First-principles data

PBEsol run on ScAgSe₂ (No. 160) finished: theoretical widest gap near the Fermi level = 0.666 eV, theoretical gap between filled and empty levels = 0.666 eV
r²SCAN+rVV10 run on ε-indium(II) selenide, Zr_{In} (site 1 of 2), 1/16 substitution (remark: doubtful: the moment doesn't fit the electron count, so bands are partly filled on this k-mesh) finished: theoretical widest gap near the Fermi level = 0.615 eV, theoretical gap between filled and empty levels = 0.000 eV [experiment: undoped InSe (P-6m2): band gap = 1.31 eV (4 K, near-band-edge photoluminescence peak)]
PBE0 run on In₃GaAs₄ (No. 6) finished: theoretical widest gap near the Fermi level = 0.991 eV, theoretical gap between filled and empty levels = 0.991 eV [experiment: In3GaAs4 (alloy, F-43m): band gap = 0.57 eV (13 K, photoluminescence)]
DD-RSH-CAM run on Al₇P₂As₅ (No. 44), Va_{As}⁰ (site 3 of 3), cell size N_atoms = 28 finished: theoretical widest gap near the Fermi level = 0.773 eV, theoretical gap between filled and empty levels = 0.415 eV, net spin moment of the cell = 1 μB, largest spin moment on one atom = 0.093 μB
HISS run on W₃MoSeTe₇ (No. 156) finished: theoretical widest gap near the Fermi level = 1.057 eV, theoretical gap between filled and empty levels = 1.057 eV
SCAN0 run on BeCd₃O₄ (No. 31) finished: theoretical widest gap near the Fermi level = 2.745 eV, theoretical gap between filled and empty levels = 2.745 eV
PBEsol run on Cd₅ZnSeTe₅ (No. 8), Sb_{Te} (site 1 of 5), 1/15 substitution finished: theoretical widest gap near the Fermi level = 0.306 eV, theoretical gap between filled and empty levels = 0.000 eV
PBEsol run on Rb₃KAg₂Sb₂ (No. 6), Te_{Sb} (site 2 of 2), 1/8 substitution finished: theoretical widest gap near the Fermi level = 0.973 eV, theoretical gap between filled and empty levels = 0.000 eV
DD-RSH-CAM run on CdSnO₃ (cadmium metastannate) (No. 62), Au_{Cd}, 1/8 substitution finished: theoretical widest gap near the Fermi level = 2.760 eV, theoretical gap between filled and empty levels = 2.760 eV, net spin moment of the cell = 1 μB, largest spin moment on one atom = 0.581 μB [experiment: undoped CdSnO3 (Pnma): band gap = 3.0 eV (powder)]
r²SCAN+D3(BJ)-ATM run on LaHI₂, Va_{La}⁰ in a sheet, cell size N_atoms = 64 finished: theoretical widest gap near the Fermi level = 1.676 eV, theoretical gap between filled and empty levels = 1.107 eV
DD-RSH-CAM run on ScCd₃InO₆ (No. 160), Zn_{Cd} (site 2 of 3), 1/12 substitution finished: theoretical widest gap near the Fermi level = 2.781 eV, theoretical gap between filled and empty levels = 2.781 eV
HSE06 run on MgCd₅ZnTe₇ (No. 160), Va_{Te}⁰ (site 6 of 7), cell size N_atoms = 42 finished: theoretical widest gap near the Fermi level = 1.643 eV, theoretical gap between filled and empty levels = 1.643 eV